GeSi₅ (space group Imm2, No. 44) (-2.25% uniaxial strain along [010], other dimensions held) was studied in DFT-LDA, where its computed band gap equals 0.25 eV. Within DFT (PBEsol), SrO₂ (space group C2/c, No. 15) (at 5 GPa) is found to have a volume of 13.1 Å³/atom. In the lab, SrO2 (I4/mmm) at ambient pressure shows a volume of 13.76 Å³/atom (diffraction). Within DFT-LDA, ordered Cd₀.₂₅Zn₀.₅Hg₀.₂₅Se₀.₂₅Te₀.₇₅ (space group Cm, No. 8) (+2% biaxial strain in the (001) plane) (remark: without LO-TO splitting) is found to have a highest zone-center phonon frequency of 186 cm-1. AlGaNP (space group Pmn2₁, No. 31) was studied in PBEsol+D4, where its formation energy equals -0.48 eV/atom. MgGeO3 (space group P21/m) (+2.4% biaxial strain in the (001) plane) was studied in rVV10 (remark: without LO-TO splitting), where its highest zone-center phonon frequency equals 784 cm-1. Experimentally, unstrained MgGeO3 (R-3) has a highest zone-centre phonon of 719 cm⁻¹ (powder, 293 K, Raman spectroscopy). Within hybrid DFT (HSE06), Mg2Cd3Se5 (space group R-3m) is found to have a computed smallest direct gap of 1.531 eV. ordered Pd₂In₀.₅Ga₀.₅Al₂ (space group C2/m, No. 12) was studied in hybrid DFT (HSE06), where its computed band gap equals 0.00 eV. WZ InP (-0.75% uniaxial strain along [1-100]) was studied in TASK, where its computed smallest direct gap equals 1.823 eV. Experiment gives InP (P63mc) a band gap of 1.42 eV (nanostructure, 300 K, photoluminescence). Within hybrid DFT (HSE06), BaPb3Sb2O (space group I4mm) is found to have a formation energy of -0.61 eV/atom. Within DFT (r2SCAN), NiRhCoAl (space group Pmmm, No. 47) (remark: doubtful) is found to have a volume of 12.3 Å³/atom. Within DFT (PBEsol), GaIr₂W (space group P4/mmm, No. 123) is found to have a density of states within about 0.2 eV of the Fermi level of 0.360 states/eV per atom, a mean Fermi velocity of 6.884 10⁵ m/s, a shear modulus (Hill average) of 133.3 GPa, a Young's modulus (Hill average) of 346.7 GPa, an elastic constant C11 of 570.6 GPa and an elastic constant C12 of 132.0 GPa. Within hybrid DFT (HSE06), KRb3Ag4Se4 (space group I4mm) is found to have a lowest optical phonon at the zone centre (negative if imaginary) of 36.52 cm⁻¹. Within DFT (r2SCAN), Rh₂FeTa₃ (space group P4/mmm, No. 123) (remark: without LO-TO splitting) is found to have a highest zone-center phonon frequency of 197 cm-1. Within PET-MAD-S 1.6 (machine-learned potential), Zr2Ti3VC6 (space group P4/mmm) is found to have a volume of 11.1 Å³/atom. Within DFT (PBEsol), Cd₃RuFe₂ (space group P4/mmm, No. 123) is found to have a density of 9.812 g/cm³, a mean distance to the nearest neighbour of 2.724 Å, a lattice constant a of 3.277 Å, a lattice constant c of 8.668 Å and a mean distance from the Cd site to its first shell of neighbours of 2.872 Å. ZnCu3 (space group Fm-3m) was studied in RPA@PBEsol (remark: doubtful: it includes the strain energy of another functional's geometry), where its formation energy equals -0.07 eV/atom. Experimentally, ZnCu3 (phase not stated) has a formation enthalpy of -30.1 kJ/mol, or -0.0781 eV/atom (298 K). Within DFT (r2SCAN), L12 Rh₃Nb is found to have a volume of 14.5 Å³/atom. In experiments on Rh3Nb (Pm-3m), the volume is 14.34 Å³/atom (diffraction). Within SevenNet-l3i5 (machine-learned potential), K2TlAsI6 (space group R3) is found to have a bulk modulus of 5 GPa. Ti₂Ge (space group I4/mmm, No. 139) was studied in PET-MAD-S 1.6 (machine-learned potential), where its formation energy equals -0.52 eV/atom. Within DFT (r2SCAN), Bi₂Ca₂Ba (space group P3̄m1, No. 164) is found to have a bulk modulus of 29 GPa. Within DFT (r2SCAN), Ga₃Co₂Nb₃ (space group P6̄2m, No. 189) is found to have a formation energy of -0.27 eV/atom. Cu₂Ru (space group P3̄m1, No. 164) was studied in HISS (remark: without LO-TO splitting), where its highest zone-center phonon frequency equals 224 cm-1. Within DFT-LDA, AuV (space group Pmma, No. 51) is found to have a transverse speed of sound in a polycrystal of 1.925 km/s and an elastic Debye temperature of 265.7 K. Ag2CdGeSe2S2 (space group C2) was studied in DFT (r2SCAN), where its computed band gap equals 0.65 eV.